We ran PET-OMat-S (machine-learned potential) on ordered CdGe0.5Si0.5O3 (R3) (+2.4% axial strain in the [0001] direction) and found that its volume is 11.5 Å³ per atom.
When SrPbTi2O6 (P4/mmm) (+1.5% (001) biaxial strain) is calculated with PBE, the volume is 12.6 Å³ per atom.
When GaB3N2Sb2 (Pmm2) is calculated with rVV10, the volume is 16.0 Å³ per atom.
When ZrO2 (P42/nmc) is calculated with vdW-DF-cx, the volume is 11.2 Å³ per atom. In the lab, it shows a volume of 11.13 Å³/atom (diffraction).
We ran PBEsol on rock-salt ScP (Fm-3m) and found that its volume is 18.1 Å³ per atom. When it is measured, the volume is 18.74 Å³/atom (diffraction).
When Cu (copper) (Fm-3m) (+1.6% axial strain in the [111] direction) is calculated with CHGNet 0.3.0 (machine-learned potential), the volume is 11.9 Å³ per atom. Measurements on unstrained Cu (Fm-3m) find a volume of 11.81 Å³/atom (diffraction).
We ran CHGNet 0.3.0+D3(BJ) (machine-learned potential) on zinc-blende magnesium telluride and found that its volume is 32.9 Å³ per atom. As measured, MgTe (P63mc) has a volume of 33.00 Å³/atom (diffraction).
When NaIO2F2 (Cmcm) is calculated with SevenNet-0 (machine-learned potential), the volume is 16.3 Å³ per atom. Measurements on it find a volume of 15.43 Å³/atom (293 K, diffraction).
We ran EAM (force field) on Ni2Cu3 (C2/m) (-0.75% (100) biaxial strain) and found that its volume is 11.5 Å³ per atom.
When TaNiGeSi (Pm) is calculated with PBEsol, the volume is 14.3 Å³ per atom.
When tetragonal chalcocite (copper(I) sulfide) (-0.5% axial strain in the [110] direction) is calculated with r2SCAN, the volume is 14.5 Å³ per atom. In experiments on unstrained Cu2S (P43212), the volume is 15.02 Å³/atom (diffraction).
We ran PBEsol on Sr2TiVO6 (P4/mmm) and found that its volume is 11.5 Å³ per atom.